Simulation summary

When NaAu3Ga4S8 (space group Pbam) is calculated with G0W0 from r²SCAN, before the exciton, the one-shot GW bandgap before subtracting the exciton binding energy is 3.18 eV.
When K4Cu2O3 (space group P-1) (temperature: 300) is calculated with r²SCAN+U, the lattice thermal conductivity along the most conductive direction at 300 K (BTE, r2SCAN+U) is 1.28 W/(m K), the average κ$_L$ at 300 K without isotope scattering (r2SCAN+U, phonon BTE) is 0.93 W/(m K), the relative weight of four-phonon processes in the scattering of heat-conducting phonons at 300 K (r2SCAN+U Boltzmann transport) is 15.2 %, the MFP above which phonons contribute half of κ$_L$ at 300 K from the Boltzmann transport equation with r²SCAN+U is 9.9 nm, the a-axis lattice thermal conductivity κ$_{lat}$ at 300 K (r2SCAN+U, phonon BTE) is 1.24 W/(m K) and the lattice contribution to the thermal conductivity along b at 300 K (Peierls–Boltzmann equation, r2SCAN with a Hubbard U correction) is 0.79 W/(m K).
We ran DFT (r2SCAN) on GaCu$_{32}$Li$_{16}$Ge$_3$Si$_{12}$ (space group Fmmm) and found that its smallest principal plasma frequency ħω_p is 5.94 eV, its median-to-maximum ratio of the plasma frequencies along the three principal axes is 0.99, its solar absorptance of a flat surface is 28 %, its visible light transmittance of a film 10 nm thick is 72 %, its plasmonic quality factor −ε$_1$/ε$_2$ at 633 nm is 2.79 and its 633 nm reflectivity is 77 %.
We ran r²SCAN+rVV10 on Al$_2$BeSiN$_4$ (space group I-4) (temperature: 300, grain: 20) and found that its c-axis κ$_{lat}$ at 300 K from first-principles Boltzmann transport (r²SCAN) is 129.92 W/(m K).
We ran DFT (r2SCAN) on CaRhAl4As2 (space group R-3m) and found that its formation energy per atom is -0.8 eV atom⁻¹.
We ran an optimally tuned hybrid (PBE-based, with a spin-orbit correction) on ScYB$_2$N$_4$ (space group R-3m) and found that its theoretical difference between the minimum direct gap and the fundamental gap with the optimally tuned hybrid functional is 0.58 eV.
We ran DFT (r2SCAN) on ZnAg$_2$SiO$_4$ (space group I-4) and found that its net magnetic moment μ is 0.0 μ_B/atom.
When Nb$_3$TaTiHfO$_8$N$_4$ (space group P2$_1$) is calculated with hybrid DFT (HSE06), the theoretical E$_g$ (direct) is 3.12 eV, the theoretical band gap in the presence of spin-orbit coupling is 3.05 eV, the calculated density is 7.60 g cm⁻³ and the energy above the convex hull of competing phases is 23 meV atom⁻¹.
We ran DFT (r2SCAN) on Ti$_2$AlCs$_2$BO$_8$ (space group Pna2$_1$) and found that its calculated density is 3.64 g cm⁻³, its energy above the convex hull of competing phases is 39 meV atom⁻¹ and its crystal binding energy relative to isolated atoms is 6.02 eV atom⁻¹.
We ran hybrid DFT (HSE06) on α-aluminum oxide (space group R-3c) and found that its average volume per atom is 8 Å^3/atom. As measured, it has a volume of 8.47 Å³/atom (diffraction).
When W$_2$KN$_4$ (space group Pmm2) is calculated with DFT (r2SCAN), the theoretical electronic band gap is 0.0 eV.
We ran DFT (r2SCAN) on the (001) surface of La2O2(O2) (space group C2/m) and found that its surface energy γ is 0.8 J m-2.
When Li$_2$SiSb (space group P4/mmm) is calculated with r²SCAN, from the optical spectrum, the free-carrier plasma frequency ω$_p$ is 8.23 eV.
We ran r²SCAN+rVV10 on chalcopyrite copper gallium sulfide and found that its calculated density is 4.46 g cm⁻³, its energy above the convex hull of competing phases is -69 meV atom⁻¹ and its crystal binding energy relative to isolated atoms is 4.03 eV atom⁻¹. Experimentally, CuGaS2 (I-42d) has a density of 4.35 g/cm³ (chalcopyrite).
We ran DFT (r2SCAN) on Mn3ScO6 (space group P1) and found that its max. atomic moment is 3.89 Bohr magnetons, its magnetization is 0.22 T and its ferromagnetic stabilization energy relative to the lowest competing magnetic order is -63 meV per magnetic atom.
When Ta4PtP (space group P4/mcc) is calculated with DFT (r2SCAN), the net magnetic moment μ is 0.0 μ_B/atom.
We ran DFT (r2SCAN) on the BeMnB$_3$(101) surface (space group Pmn2$_1$) (no spin) and found that its surface energy γ is 2.3 J m-2.
We ran DFT (r2SCAN) on MgMoN2 (space group P63/mmc) and found that its bulk modulus K is 264 GPa.
When GaFe$_7$Ba$_8$Si$_4$O$_{28}$ (space group P1) is calculated with r²SCAN+U, the elastic shear modulus is 38 GPa and the Young's modulus is 99 GPa.
We ran DFT (r2SCAN) on magnesium selenate (space group Cmcm) and found that its highest hole effective mass in any crystal direction is 9.32 mₑ, its energy separation between the highest and second-highest valence bands at the VBM k-point is 0.70 eV, its smallest separation ΔE$_{min}$ to the next band for near-edge hole states is 0.17 eV and its splitting between the spin-up and spin-down valence band maxima is 0.00 eV.
When MnNi$_2$S$_3$ (space group P-3m1) is calculated with DFT (r2SCAN), the net magnetic moment μ is 0.0 μ_B/atom.
We ran strained cells' stresses (r²SCAN) on In$_{16}$O$_{17}$ (space group Amm2) and found that its longitudinal modulus used as AMSET input is 138 GPa.
When BaLaMgTaO6 (space group P21) is calculated with hybrid DFT (HSE06), the theoretical E$_g$ (direct) is 5.73 eV.
We ran DFT (r2SCAN) on Nb2B2C (space group R-3m) and found that its formation energy per atom is -0.7 eV atom⁻¹.